Calculated properties

formula & space group & experimental value & theory & remark & atomic volume [Å^3/atom] \\
\hline
tetragonal CsAuBr3 perovskite & I4/mmm, tetragonal & - & r2SCAN & - & 35.0 \\
CuHg(SeO3)2 & P2_1/c, monoclinic & volume = 14.51 Å³/atom (293 K, diffraction) & revPBE & it relaxed far from the starting structure & 24.1 \\
cotunnite (PbCl2) & Pnma & volume = 25.91 Å³/atom (diffraction) & BEEF-vdW & - & 29.1 \\
rock-salt SrO & Fm-3m & volume = 14.99 Å³/atom (diffraction) & PBE+D3 & - & 17.1 \\
CaF2 & Fm-3m & volume = 13.59 Å³/atom (diffraction) & MACE-MPA-0 (a learned potential that was trained on PBE), at its own relaxed structure and not DFT's & - & 14.1 \\
chalcopyrite ZnSiP2 & I-42d & - & PBE+D3 & - & 18.6 \\
K3SmGa3B12S12I & P6_322, hexagonal & volume = 21.05 Å³/atom (293 K, diffraction) & r²SCAN+D3 & - & 20.6 \\
LuNi2B2C & I4/mmm & - & r²SCAN+D4 & - & 10.3 \\
NaAsSe2 & Pbca & volume = 26.13 Å³/atom (diffraction) & r²SCAN-L & - & 26.6 \\
B11 TiAg & P4/nmm, tetragonal & TiAg (P4/mmm): volume = 17.17 Å³/atom (diffraction) & r²SCAN+rVV10 & - & 16.9 \\
ZnSc2S4 & Fd-3m, cubic & - & LDA & - & 19.4 \\
monoclinic TaNi3 & - & TaNi3 (Pmmn): volume = 12.22 Å³/atom (diffraction) & r²SCAN-L & - & 12.2 \\
Rh2Si & Pnma, orthorhombic & - & revPBE & - & 13.6 \\
Na3Li(SO4)2·6H2O & R3c & - & AM05 & - & 10.0 \\
KCu3S2 & C2/m, monoclinic & volume = 18.23 Å³/atom (diffraction) & AM05 & - & 17.4 \\
half-Heusler yttrium platinum antimonide & - & volume = 23.05 Å³/atom (diffraction) & r²SCAN0 & - & 23.4 \\
rhombohedral antimony triiodide & R-3, rhombohedral & volume = 42.20 Å³/atom (diffraction) & PBE & - & 49.3 \\
RbPSe6 & Pca21 & volume = 28.92 Å³/atom (293 K, diffraction) & optB86b-vdW & - & 28.3 \\
Ni2MnIn & Fm-3m, cubic & volume = 13.96 Å³/atom (diffraction) & LAK & - & 14.6 \\
MAX-phase Ti2GeC & - & - & r²SCAN+D3 & - & 13.1 \\
Ba2V4Te3O18 & C2/c, monoclinic & volume = 15.09 Å³/atom (293 K, diffraction) & BEEF-vdW & it relaxed far from the starting structure & 16.6 \\
LaAuSb2 & P4/nmm, tetragonal & volume = 25.66 Å³/atom (diffraction) & r²SCAN+rVV10, at 300 K with vibrations & - & 26.5 \\
Ba3Ta2Se9 & P2_1/c, monoclinic & volume = 28.37 Å³/atom (273 K, diffraction) & RPBE & it relaxed far from the starting structure & 33.4 \\
strontianite (strontium carbonate) & Pnma, orthorhombic & volume = 12.95 Å³/atom (diffraction) & HSE06 & - & 13.1 \\
ferroelectric sodium nitrite & - & volume = 13.92 Å³/atom (diffraction) & r2SCAN & - & 12.9 \\
CuP2 & P21/c & volume = 16.14 Å³/atom (diffraction) & r²SCAN+rVV10 & - & 15.8 \\
CsGdZnTe3 & Cmcm, orthorhombic & volume = 35.98 Å³/atom (153 K, diffraction) & r2SCAN & - & 37.4 \\
fcc lead & - & volume = 30.33 Å³/atom (diffraction) & AM05 & - & 30.2 \\
wurtzite MgTe & P63mc & volume = 33.00 Å³/atom (diffraction) & RPBE & - & 35.7 \\
half-Heusler MnPtSn & - & volume = 20.47 Å³/atom (diffraction) & PBEsol & - & 19.1 \\
orthorhombic barium bromide & Pnma, orthorhombic & volume = 33.90 Å³/atom (diffraction) & HSEsol & - & 33.0 \\
L10 NbIr & - & volume = 15.67 Å³/atom (diffraction) & OFR2 & - & 15.7 \\